Task: estimate the r²SCAN+D3(BJ) result for VTiZr2S8 (space group P-3m1, #164).
Answer: net magnetization 0.1 μB per atom

Task: estimate the HSE06 result for γ-MgH2 (uniaxial strain ε = -1.6% along [010]).
Answer: cell volume per atom 10 A^3/atom
Experimentally, unstrained MgH2 (P42/mnm) has a volume of 10.27 Å³/atom (diffraction).

Task: estimate the MS-PBEl result for AgAu3In (space group P-1) (remark: doubtful: it includes the strain energy of another functional's geometry).
Answer: formation energy -0.1 eV atom⁻¹

Task: estimate the PBEsol+DMFT result for PbFeTeO6 (space group P-31c, #163).
Answer: largest paramagnetic-state d-shell local moment at long times 2.212 μ_B and largest instantaneous d-shell moment m_inst 2.480 μ_B

Task: estimate the HSE06 result for Ti5C2N3 (space group Immm, #71).
Answer: calculated bandgap 0.0 eV

Task: estimate the r²SCAN result for GaTi3N2 (space group P63/mmc, #194) (at 5 gigapascals).
Answer: unit-cell edge length a 2.973 angstrom, c-axis lattice parameter 17.98 angstrom, mass density 5.823 g/cm^3, mean NN distance 2.178 angstrom, shortest Ga–X distance (X in the first shell) 2.735 angstrom and largest Ga–ligand distance in the first coordination shell 2.973 angstrom

Task: estimate the rVV10 result for W2TaS2Se4 (space group P3m1, #156) (at 1 gigapascals).
Answer: cell volume per atom 21 A^3/atom

Q: What does PBEsol+DMFT give for CoIr2Fe (space group Pmmn, #59) ((001) in-plane biaxial strain of +2%)?
A: The largest paramagnetic-state d-shell local moment at long times is 1.525 μ_B, the largest instantaneous d-shell moment m_inst is 2.259 μ_B and the quasiparticle mass enhancement 1/Z is 2.435.

Q: What does GGA-PBEsol give for Ga4HgAs4Se (space group R3m, #160)?
A: The formation energy is -0.3 eV atom⁻¹.

Q: What does PET-OMat-S (machine-learned potential) give for Mo2Ti2C3 (space group R-3m, #166)?
A: The formation energy is -0.3 eV atom⁻¹.

Q: What does GGA-PBEsol give for SnSc3N2 (space group P63/mmc, #194)?
A: The lowest zone-centre optic mode frequency (negative when imaginary) is 59.88 cm⁻¹.

Q: What does r²SCAN give for Zn3HgS2Se2 (space group R3m)?
A: The mass density is 5.652 g/cm^3, the mean NN distance is 2.415 angstrom, the unit-cell edge length a is 3.996 angstrom, the c-axis lattice parameter is 39.44 angstrom and the average Zn-site bond length (4 nearest neighbors) is 2.428 angstrom.

Q: What does vdW-DF3-opt1 give for CaZnSeTe (space group R3m)?
A: The formation energy is -0.9 eV atom⁻¹.

Q: What does BEEF-vdW give for Ni2TiZrGe4 (space group P4mm, #99)?
A: The cell volume per atom is 16 A^3/atom.

Q: What does r²SCAN give for TiSn2HfS8 (space group C2/m, #12) (biaxially strained by +3.6% in the (001) plane, cell otherwise fixed)?
A: The calculated minimum direct energy gap is 0.254 eV.

Q: What does r²SCAN give for K2TaCl6 (space group Fm-3m) (+0.5% biaxial strain in the (110) plane)?
A: The mass density is 3.238 g/cm^3, the mean NN distance is 2.642 angstrom, the shortest K–X distance (X in the first shell) is 3.478 angstrom, the largest K–ligand distance in the first coordination shell is 3.508 angstrom and the strain perpendicular to the (110) plane is -0.343 %.
As measured, unstrained K2TaCl6 (phase not stated) has a density of 3.017 g/cm³.

Q: What does Stillinger-Weber (force field) give for Cd3STe2 (space group P3m1)?
A: The cell volume per atom is 31 A^3/atom.

Task: estimate the MN12-SX result for 6H-ZnS (space group P63mc) (+3% uniaxial strain along [11-20]).
Answer: calculated minimum direct energy gap 3.015 eV
In experiments on unstrained ZnS (6H, P63mc), the band gap is 3.84 eV.

Task: estimate the PBEsol+DMFT result for TiZr2Hf2O10 (space group R3m, #160).
Answer: calculated bandgap 3.2 eV

Q: What does GGA-PBEsol give for TiNi3 (space group P21/m)?
A: The density of electronic states g(E) within roughly 0.4 eV on either side of the Fermi level is 0.889 states/eV per atom and the ΔE (vs. I4/mmm phase) is -0.62 meV atom⁻¹.

Q: What does TM give for Ca2K3F7 (space group I4/mmm, #139) (remark: doubtful)?
A: The directional harmonic mean hole mass ⟨1/m_h*⟩⁻¹ is 5.896 m_0.

Q: What does LDA give for YGe2 (space group I4/mmm, #139) (remark: doubtful: it includes the strain energy of another functional's geometry)?
A: The formation energy is -0.5 eV atom⁻¹.

Q: What does GGA-PBEsol give for Ir4MnNb5 (space group P4/mmm, #123)?
A: The cell volume per atom is 15 A^3/atom.

Task: estimate the optB88-vdW result for ZnAu2MgBa (space group F222, #22) (F222 atomic arrangement) (remark: doubtful: it includes the strain energy of another functional's geometry).
Answer: energy per atom referenced to the I-4m2 atomic arrangement 7.448 meV atom⁻¹

Task: estimate the GGA-PBEsol result for La3Y3P2As4 (space group C2) (+3% uniaxial strain along [010], other dimensions held).
Answer: density of electronic states g(E) within roughly 0.4 eV on either side of the Fermi level 0.161 states/eV per atom, E(ε) − E(0) 9.445 meV atom⁻¹ and uniaxial normal stress (compression negative) 3.920 GPa

Q: What does GGA-PBEsol give for PtCoFe (space group P63/mmc, #194)?
A: The net magnetization is 1.6 μB per atom.

Q: What does MACE-MPA-0 (machine-learned potential) give for Nb4GaO8 (space group F-43m) (remark: without LO-TO splitting)?
A: The ω_max(Γ) is 576 cm⁻¹.

Q: What does r²SCAN give for KClF6 (space group R-3m, #166) ((11-20) in-plane biaxial strain of +0.8%) (remark: doubtful)?
A: The directional harmonic mean hole mass ⟨1/m_h*⟩⁻¹ is 4.274 m_0.

Task: estimate the r²SCAN result for MgIr2Sc4 (space group R-3m, #166).
Answer: cell volume per atom 20 A^3/atom

Q: What does r²SCAN give for TiVSi4 (space group F222, #22) ((001) in-plane biaxial strain of -3%)?
A: The cell volume per atom is 13 A^3/atom.

Q: What does r²SCAN give for CoMoGe (space group Pnma, #62) (at 6 gigapascals)?
A: The cell volume per atom is 13 A^3/atom.

Q: What does HSE06 give for MnSc2TeO8 (space group Cmmm, #65) (AFM stacking of FM (001) layers)?
A: The maximum local spin moment is 3.012 μ_B and the median of the energy distribution of optical transitions is 7.842 eV.